Calculated properties

[PBE] trigonal CSi3 (P3m1), -0.5% uniaxial deformation along [0001]: mean transverse strain = 0.143 %
[r²SCAN] indium(II) telluride, atomically thin sheet, in the unit cell of InSe: computed smallest direct gap = 2.236 eV
[MACE-MPA-0 (machine-learned potential)] hexagonal YC6 (P6_3/mmc): elastic constant C44 = 40.93 GPa
[PET-OMAD-S+D3(BJ) (machine-learned potential)] wurtzite beryllium monoxide, +0.8% uniaxial deformation along [0001]: volume = 6.8 Å³ per atom [observed: unstrained BeO (P63mc): volume 6.90 Å³/atom (diffraction)]
[LDA] WSSe, atomically thin sheet, under an in-plane biaxial strain of +1.6% (remark: without LO-TO splitting): top optical phonon = 418 cm⁻¹
[HSE06] alpha-PbO (P4/nmm): computed smallest direct gap = 3.245 eV [observed: smallest direct gap 2.84 eV (300 K, optical absorption)]
[PET-OMat-S (machine-learned potential)] Ca3SeTe2 (P-6m2): elastic constant C44 = 20.85 GPa, Poisson's ratio (Hill average) = 0.259, longitudinal speed of sound in a polycrystal = 4.108 km/s, transverse speed of sound in a polycrystal = 2.342 km/s, elastic Debye temperature = 246.8 K
[PBEsol] cubic titanium(IV) oxide (Fd-3m): density = 1.822 g/cm³, mean distance to the nearest neighbour = 1.808 Å, lattice constant a = 8.350 Å, shortest distance from Ti to another atom = 1.808 Å [observed: TiO2 (rutile, P42/mnm): density 4.25 g/cm³]
[GFN1-xTB (tight binding)] trigonal Nb2Mo2S3Se5 (P3m1): volume = 18.0 Å³ per atom
[PBEsol] B2 IrAl (Pm-3m): bulk modulus = 247 GPa
[r²SCAN] tetragonal CeAg2Ge2 (I4/mmm): net moment = 0.19 μB per atom [observed: saturation moment per atom 0.32 μB (in a saturating field, along a, 2 K, SQUID magnetisation at 70 kOe along [100])]
[PBEsol] C54 TiSi2 (Fddd), -2.4% biaxial strain in the (010) plane: volume = 13.3 Å³ per atom [observed: unstrained TiSi2 (Fddd): volume 14.14 Å³/atom (diffraction)]
[PBE] hexagonal Pt6GeSi2 (P-62m), ε_biax = -1% in the (0001) plane: strain normal to the (0001) plane = 1.715 %
[r2SCAN+D4] CuAu-ordered Ga2PAs (P-4m2): lowest optical phonon at the zone centre (negative if imaginary) = 110.1 cm⁻¹
[PBEsol] Sr2TiPbO6 (I4/m): energy of formation = -2.52 eV per atom
[PBE+D3(BJ)] tetragonal Ge2CO2 (I-4m2): elastic constant C11 = 317.8 GPa, elastic constant C12 = 2.19 GPa, elastic constant C13 = 32.13 GPa, elastic constant C33 = 40.62 GPa
[PBEsol] orthorhombic Ga2InP2As (Imm2): longest distance from In to its first shell of neighbours = 2.586 Å
[MACE-MPA-0 (machine-learned potential)] tetragonal Cd2PtZn (P4/mmm), ε_biax = -1.2% in the (001) plane: volume = 18.1 Å³ per atom
[PBEsol] rhombohedral LaAlO3 (R-3c), +2.25% uniaxial strain along [11-20] (remark: without LO-TO splitting): top optical phonon = 736 cm⁻¹
[MACE-MPA-0 (machine-learned potential)] trigonal AlSc2Ga3N6 (P3m1), +2% uniaxial deformation along [0001]: energy relative to the unstrained cell = 5.061 meV/atom, uniaxial stress, positive in tension = 8.054 GPa
[PBE] hexagonal Co5Cu (P-6m2), ε_biax = +1.5% in the (0001) plane: lattice constant a = 2.534 Å, lattice constant c = 12.13 Å, density = 8.813 g/cm³, mean distance to the nearest neighbour = 2.461 Å, shortest distance from Co to its first shell of neighbours = 2.438 Å, longest distance from Co to its first shell of neighbours = 2.572 Å
[PBE+U] tetragonal MgZn3Fe8O16 (P-4m2): net moment = 0.00 μB per atom
[WC] orthorhombic NbZrV2Si4 (Pmm2): density of states within about 0.2 eV of the Fermi level = 0.696 states/eV per atom
[PET-OMat-S (machine-learned potential)] tetragonal scandium orthotantalate (I-4m2), +3% uniaxial deformation along [100]: volume = 13.7 Å³ per atom